Simulation summary

## orthoferrite FeTmO3
r2SCAN meta-GGA results
mean atomic volume: 10.9 Å3/atom
measured: volume = 11.10 Å³/atom (diffraction)

## matlockite-type PbBrF
optB86b-vdW results
mean atomic volume: 22.2 Å3/atom
measured: volume = 22.10 Å³/atom (diffraction)

## La2Zr2O7 (Fd-3m)
rev-vdW-DF2 results
mean atomic volume: 14.3 Å3/atom
measured: volume = 14.26 Å³/atom (diffraction)

## Tl2Te3 (Cc)
MS2 results
mean atomic volume: 34.1 Å3/atom
measured: volume = 32.91 Å³/atom (diffraction)